cobalt palladium copper nitride CoPdCu2N [#123], -4.5% isotropic strain within the (001) plane / PET-OMat-S (machine-learned potential) / V/N 11 Å^3/atom
Al4PAsSb2 [Cm] / DFT (LDA) / V/N 25 Å^3/atom
Ga3AsN2 [#119] / optB88-vdW / V/N 15 Å^3/atom
intermetallic Ru2CuNi [#25] / DFT-r2SCAN / V/N 12 Å^3/atom
Tl2HgSiSe4 [I-42m] / AM05 / V/N 27 Å^3/atom
BeZnTe2 [P-4m2], -0.8% uniaxial strain along [110] / PET-OMat-S (machine-learned potential) / V/N 26 Å^3/atom
GeSbTe3 [#11] / DFT (LDA) / V/N 29 Å^3/atom
In5Br3I2 [#12] / DFT-r2SCAN / V/N 39 Å^3/atom
Sr3Na3AsSb2 [#189] / DFT-r2SCAN / V/N 30 Å^3/atom
CdI2-type hafnium disulphide, +1% isotropic strain within the (0001) plane / PET-OMat-S+D3(BJ) (machine-learned potential) / V/N 22 Å^3/atom
PtHfS3Se [#156] / BEEF-vdW / V/N 24 Å^3/atom
hafnium gallium germanide HfGaGe [#74] / DFT-PBEsol / V/N 17 Å^3/atom
1T-NbS2 [P-3m1] / optPBE-vdW / V/N 20 Å^3/atom
cubic mercuric telluride [#216], at p = 2 GPa / DFT-r2SCAN / V/N 34 Å^3/atom [measured: HgTe (F-43m) at ambient pressure: volume = 34.01 Å³/atom (diffraction)]
lanthanum platinum telluride LaPtTe [#187] / DFT-PBEsol / V/N 24 Å^3/atom
gallium aluminum nitride Ga5AlN6 [#25] / DFT-r2SCAN / V/N 11 Å^3/atom
intermetallic NiCu3Ag2 [#164] / DFT-HSE06 / V/N 14 Å^3/atom
beta-wolfram / MS-B86bl / V/N 16 Å^3/atom [measured: volume = 16.42 Å³/atom (diffraction)]
lead copper zinc oxide Pb2CuZnO4 [#123] / DFT-HSE06 / V/N 16 Å^3/atom
indium gallium aluminum antimonide InGa2AlSb4 [#160] / DFT (LDA) / V/N 29 Å^3/atom
Hf3GeO8 [Immm] / DFT-PBEsol / V/N 12 Å^3/atom
intermetallic PdAg3 [#139] / DFT-PBEsol / V/N 16 Å^3/atom
scandium lead tin oxide Sc2PbSnO6 [#146] / optB88-vdW / V/N 13 Å^3/atom
intermetallic V5Fe [#65] / DFT-HSE06 / V/N 12 Å^3/atom